Computed values

Calculations on the lithium calcium iodide Li$_{2}$CaI$_{4}$ (Cmmm, orthorhombic) with PET-OMAD-S+D3(BJ) (machine-learned potential) yield a G$_{Hill}$ of 12.49 GPa, a Hill-averaged Young's modulus of 31.56 GPa, a polycrystalline Poisson's ratio ν (Hill average) of 0.264, an aggregate compressional wave velocity V$_{P}$ of 2.907 km s⁻¹, a transverse sound velocity v$_{t}$ of the polycrystalline aggregate of 1.646 km s⁻¹ and a θ$_{D}$ from elastic constants of 177.6 K.

Calculations on the rubidium scandium chloride Rb$_{2}$ScCl$_{5}$ (P4/mmm, tetragonal) with PET-OMat-S (machine-learned potential) yield a G$_{Hill}$ of 4.19 GPa, a Hill-averaged Young's modulus of 11.18 GPa, a single-crystal elastic constant C11 of 19.29 GPa, a single-crystal elastic constant C12 of 2.02 GPa, a single-crystal elastic constant C13 of 4.88 GPa and a single-crystal elastic constant C33 of 50.43 GPa.

With SevenNet-l3i5 (machine-learned potential), we obtain for Zn$_{2}$SnSiBiAs$_{3}$ (P1, triclinic) a G$_{Hill}$ of 15.40 GPa, a Hill-averaged Young's modulus of 41.74 GPa, a polycrystalline Poisson's ratio ν (Hill average) of 0.355, an aggregate compressional wave velocity V$_{P}$ of 3.514 km s⁻¹, a transverse sound velocity v$_{t}$ of the polycrystalline aggregate of 1.664 km s⁻¹ and a θ$_{D}$ from elastic constants of 186.8 K.

Calculations on Rb$_{3}$AsO$_{4}$ (P6$_{3}$, hexagonal) with SevenNet-0 (machine-learned potential) yield a G$_{Hill}$ of 2.59 GPa, a Hill-averaged Young's modulus of 7.03 GPa, a single-crystal elastic constant C11 of 8.35 GPa, a single-crystal elastic constant C12 of 7.43 GPa, a single-crystal elastic constant C13 of 12.49 GPa and a single-crystal elastic constant C33 of 24.09 GPa.

Calculations on the magnesium mercury zinc sulfide MgHg$_{2}$Zn$_{2}$S$_{5}$ (I$\bar{4}$m2, tetragonal) with PET-MAD-S 1.6 (machine-learned potential) yield a G$_{Hill}$ of 20.68 GPa, a Hill-averaged Young's modulus of 55.95 GPa, a single-crystal elastic constant C11 of 97.10 GPa, a single-crystal elastic constant C12 of 34.49 GPa, a single-crystal elastic constant C13 of 55.54 GPa and a single-crystal elastic constant C33 of 83.76 GPa.

With GGA-PBEsol, we obtain for the lithium cobalt gallium sulfide LiCo$_{2}$GaS$_{4}$ (I$\bar{4}$2m, tetragonal) a G$_{Hill}$ of 26.21 GPa, a Hill-averaged Young's modulus of 69.09 GPa, a largest atomic spin magnetic moment of 1.601 μB, a polycrystalline Poisson's ratio ν (Hill average) of 0.318, an aggregate compressional wave velocity V$_{P}$ of 5.081 km s⁻¹ and a transverse sound velocity v$_{t}$ of the polycrystalline aggregate of 2.624 km s⁻¹.

With GGA-PBEsol, we obtain for CsAlC2O6 (R-3) a G$_{Hill}$ of 32.58 GPa, a Hill-averaged Young's modulus of 83.47 GPa, a single-crystal elastic constant C11 of 164.8 GPa, a single-crystal elastic constant C12 of 27.69 GPa and a single-crystal elastic constant C13 of 38.49 GPa.

With r2SCAN meta-GGA, we obtain for CaSb$_{2}$SnO$_{6}$ (R3, rhombohedral) a G$_{Hill}$ of 27.90 GPa, a Hill-averaged Young's modulus of 72.80 GPa, a single-crystal elastic constant C11 of 136.2 GPa, a single-crystal elastic constant C12 of 71.50 GPa and a single-crystal elastic constant C13 of 29.31 GPa.

With PET-OMat-S (machine-learned potential), we obtain for the Mg-Au-In compound Mg$_{2}$AuIn (Cmmm, orthorhombic) a G$_{Hill}$ of 18.72 GPa, a Hill-averaged Young's modulus of 50.93 GPa, a polycrystalline Poisson's ratio ν (Hill average) of 0.360, an aggregate compressional wave velocity V$_{P}$ of 3.402 km s⁻¹, a transverse sound velocity v$_{t}$ of the polycrystalline aggregate of 1.589 km s⁻¹ and a θ$_{D}$ from elastic constants of 195.7 K.

With GGA-PBEsol, we obtain for the Ti-Co-Ir compound Ti$_{3}$Co$_{2}$Ir$_{3}$ (P$\bar{6}$2m, hexagonal) a G$_{Hill}$ of 86.59 GPa, a Hill-averaged Young's modulus of 232.7 GPa, a single-crystal elastic constant C11 of 411.7 GPa, a single-crystal elastic constant C12 of 226.0 GPa, a single-crystal elastic constant C13 of 162.5 GPa and a single-crystal elastic constant C33 of 338.2 GPa.

With MACE-MPA-0+D3(BJ) (machine-learned potential), we obtain for ordered BeSe$_{0.5}$Te$_{0.5}$ (I$\bar{4}$2d, tetragonal) a G$_{Hill}$ of 43.88 GPa, a Hill-averaged Young's modulus of 111.1 GPa, a single-crystal elastic constant C11 of 122.9 GPa, a single-crystal elastic constant C12 of 62.27 GPa, a single-crystal elastic constant C13 of 56.76 GPa and a single-crystal elastic constant C33 of 115.8 GPa.

With PET-OMAD-S (machine-learned potential), we obtain for the cadmium selenide CdSe (Cmc2$_{1}$, orthorhombic) a G$_{Hill}$ of 14.21 GPa, a Hill-averaged Young's modulus of 39.01 GPa, a polycrystalline Poisson's ratio ν (Hill average) of 0.373, an aggregate compressional wave velocity V$_{P}$ of 3.528 km s⁻¹, a transverse sound velocity v$_{t}$ of the polycrystalline aggregate of 1.587 km s⁻¹ and a θ$_{D}$ from elastic constants of 175.1 K. As measured, CdSe (P63mc) has a shear modulus of 15.3 GPa, a Young's modulus of 50 GPa, a Poisson's ratio of 0.37, a longitudinal speed of sound of 3.68 km/s (polycrystal, 295 K, ultrasonic pulse-echo), a transverse speed of sound of 1.54 km/s (single crystal, 300 K, piezoelectrically active shear mode) and a Debye temperature of 181 K.

With PET-OMat-S (machine-learned potential), we obtain for Sn$_{3}$As$_{2}$Se$_{3}$S$_{3}$ (P1, triclinic) a G$_{Hill}$ of 12.27 GPa, a Hill-averaged Young's modulus of 32.53 GPa, a frequency of the highest optical mode at Γ in the computed cell of 334.9 cm^-1, a ΔH$_{mix}$ relative to Sn$_{3}$As$_{2}$S$_{6}$ (P$\bar{3}$) and Sn$_{3}$As$_{2}$Se$_{6}$ (P$\bar{3}$) of 1.681 meV atom⁻¹, a polycrystalline Poisson's ratio ν (Hill average) of 0.325 and an aggregate compressional wave velocity V$_{P}$ of 3.208 km s⁻¹.

With MACE-MPA-0 (machine-learned potential), we obtain for the Hf-In-Pt compound HfIn$_{5}$Pt$_{4}$ (C2/m, monoclinic) a G$_{Hill}$ of 35.97 GPa, a Hill-averaged Young's modulus of 96.79 GPa, a frequency of the highest optical mode at Γ in the computed cell of 169.1 cm^-1, a ΔH$_{mix}$ relative to Hf$_{3}$Pt$_{2}$ (P$\bar{3}$m1) and In$_{3}$Pt$_{2}$ (P$\bar{3}$m1) of -43.79 meV atom⁻¹, a polycrystalline Poisson's ratio ν (Hill average) of 0.345 and an aggregate compressional wave velocity V$_{P}$ of 3.519 km s⁻¹.

With PET-OMAD-S (machine-learned potential), we obtain for the barium rhodium niobium oxide Ba$_{2}$RhNbO$_{6}$ (Fm$\bar{3}$m, cubic) a G$_{Hill}$ of 92.46 GPa, a Hill-averaged Young's modulus of 235.2 GPa, a single-crystal elastic constant C11 of 322.3 GPa, a single-crystal elastic constant C12 of 96.94 GPa, a single-crystal elastic constant C44 of 80.98 GPa and a polycrystalline Poisson's ratio ν (Hill average) of 0.272.

With SevenNet-0+D3(BJ) (machine-learned potential), we obtain for the strontium actinium gallium oxide SrAcGaO$_{4}$ (I4mm, tetragonal) a G$_{Hill}$ of 63.87 GPa, a Hill-averaged Young's modulus of 167.0 GPa, a single-crystal elastic constant C11 of 217.9 GPa, a single-crystal elastic constant C12 of 85.20 GPa, a single-crystal elastic constant C13 of 113.9 GPa and a single-crystal elastic constant C33 of 248.4 GPa.